GGA-PBEsol gives Ca2AsH (space group P4/mmm) (remark: without LO-TO splitting) a highest Γ-point phonon frequency of 864 1/cm. PET-OMat-S (machine-learned potential) gives FeCoPdMn (space group Pmmm) a compression modulus of 160 GPa. LDA predicts that Al3PAs2 (space group P3m1) (remark: without LO-TO splitting) has a highest Γ-point phonon frequency of 451 1/cm. PET-OMat-S (machine-learned potential) predicts that Ru4GeSi3 (space group R3) has a GH of 83.13 GPa, a VRH Young's modulus of 217.2 GPa, an elastic stiffness constant C11 of 321.0 GPa, an elastic stiffness constant C12 of 132.7 GPa, an elastic stiffness constant C13 of 109.7 GPa and an elastic stiffness constant C33 of 334.4 GPa. MACE-MPA-0 (machine-learned potential) predicts that Zr2Ti3N5 (space group C2/m) (remark: without LO-TO splitting) has a highest Γ-point phonon frequency of 547 1/cm. GGA-PBE gives Cd4SeTe3 (space group R3m) (at 6 GPa) a volumetric strain of -11.43 %. GGA-PBEsol predicts that Fe2Co2Ni (space group I4mm) (+2.4% shear strain between [110] and [001]) has a DOS within ~0.2 eV of EF of 1.255 states/eV per atom, a degree of spin polarisation around EF of -73.63 %, a maximum site-projected spin moment of 2.551 Bohr magnetons, a strain energy Es of 2.731 meV per atom and a τ_shear of 3.369 GPa. r²SCAN predicts that K2TaBiO6 (space group P4/mmm) has an average volume per atom of 13.6 Å³ per atom. HSE gives K4MnPtF12 (space group R-3m) a maximum site-projected spin moment of 2.571 Bohr magnetons. GGA-PBEsol predicts that MgTiO3 (space group I4/mcm) (remark: doubtful: it includes the strain energy of another functional's geometry) has a ΔHf of -2.78 eV atom⁻¹. In the lab, MgTiO3 (R-3) shows a formation enthalpy of -1572 kJ/mol, or -3.258 eV/atom (powder, 298 K, quoted from thermochemical tables). vdW-DF-cx gives TiReSe4 (space group P-6m2) a DOS within ~0.2 eV of EF of 0.742 states/eV per atom and a maximum site-projected spin moment of 0.002 Bohr magnetons. GGA-PBEsol gives RhCo (space group P3m1) (under biaxial strain of -1.2% in the (0001) plane) an average volume per atom of 11.9 Å³ per atom. GGA-PBE predicts that TaP (space group P-62m) has a density ρ of 9.747 g/cc, an average nearest-neighbor distance of 2.439 angstrom, a lattice parameter a of 6.215 angstrom, a length of lattice vector c of 3.238 angstrom and an average distance from the P site to its 5 nearest neighbors of 2.494 angstrom. In the lab, TaP (tetragonal, I41md) shows a density of 11.15 g/cm³. GGA-PBEsol gives Ga3PAsSb (space group Imm2) an average volume per atom of 23.6 Å³ per atom. GGA-PBE gives HfAu2 (space group I4/mmm) a ΔHf of -0.57 eV atom⁻¹. MACE-MPA-0 (machine-learned potential) predicts that NbCrMo (space group P3m1) has an elastic stiffness constant C44 of 111.0 GPa, a Poisson's ratio (Hill) of 0.382, a longitudinal sound speed in the polycrystalline material of 6.089 km s⁻¹, a polycrystalline shear wave velocity of 2.659 km s⁻¹ and an elastic Debye temperature θD of 361.4 K. GGA-PBEsol gives a sheet of SnPtSe4 (-1% biaxial strain in its plane) a strain energy Es of 2.298 meV per atom and an average in-plane stress (tensile positive) of -0.897 N/m. GGA-PBEsol predicts that Hf2TiGeO8 (space group Cm) (under biaxial strain of +1% in the (001) plane) has a strain energy Es of 2.347 meV per atom and a mean biaxial stress (tension positive) of 3.010 GPa. PBE+D3(BJ) predicts that ZrTe2 (zirconium ditelluride) (space group Pa-3) has a density ρ of 6.519 g/cc, an average nearest-neighbor distance of 2.903 angstrom, a lattice parameter a of 7.067 angstrom and a shortest distance between zirconium and a neighbouring atom of 2.903 angstrom. In experiments on ZrTe2 (P-3m1), the density is 6.38 g/cm³. r²SCAN predicts that TiSiO4 (titanium orthosilicate) (space group P-3m1) (lattice fixed to that of GeSiO4) has an average nearest-neighbor distance of 1.645 angstrom and an average distance from the Ti site to its 4 nearest neighbors of 1.731 angstrom. LDA predicts that Ba3ZrTi2O9 (space group P4/mmm) has a calculated Eg^dir of 1.910 eV. r²SCAN predicts that Ta2MoN3 (space group P-6m2) has a DOS within ~0.2 eV of EF of 0.379 states/eV per atom. GGA-PBE predicts that Sc2InAl2N5 (space group R-3m) (+3% shear, axes [11-20] and [1-100]) has an orientationally averaged effective hole mass (harmonic average) of 0.725 m0, a strain energy Es of 4.214 meV per atom and a τ_shear of 4.242 GPa. GGA-PBE gives HfGe3O8 (space group Pmmm) a density ρ of 6.854 g/cc, an average nearest-neighbor distance of 1.931 angstrom, a lattice parameter a of 2.993 angstrom, a b-axis length of 6.484 angstrom, a length of lattice vector c of 6.546 angstrom and an average distance from the Hf site to its 6 nearest neighbors of 2.040 angstrom. GGA-PBEsol predicts that Li2ZnTiH8 (space group P-1) has an average volume per atom of 8.2 Å³ per atom. MACE-MPA-0 (machine-learned potential) gives K5Sr2Bi3 (space group I4/mmm) (remark: without LO-TO splitting) a highest Γ-point phonon frequency of 119 1/cm. GGA-PBE predicts that NdFe4B4 (space group P4_2/n) has an average volume per atom of 10.5 Å³ per atom. SevenNet-l3i5 (machine-learned potential) predicts that ZnAl2PbO6 (space group P-6m2) has a lowest ω_opt(Γ) (< 0 if imaginary) of -233.9 1/cm. RPBE predicts that TiWC (space group P3m1) has a DOS within ~0.2 eV of EF of 0.316 states/eV per atom and a Fermi-surface average of vF of 2.210 10⁵ m/s. r²SCAN gives CaMgB8 (space group Pmn2_1) (remark: doubtful: it includes the strain energy of another functional's geometry) a ΔHf of -0.26 eV atom⁻¹. TPSS gives cubic perovskite NaGeI3 a ΔHf of -0.67 eV atom⁻¹. GGA-PBE gives ZnIn2SiO6 (space group R-3) (+3% (0001) biaxial strain, out-of-plane dimension fixed) a CBM effective mass of 0.18 m0.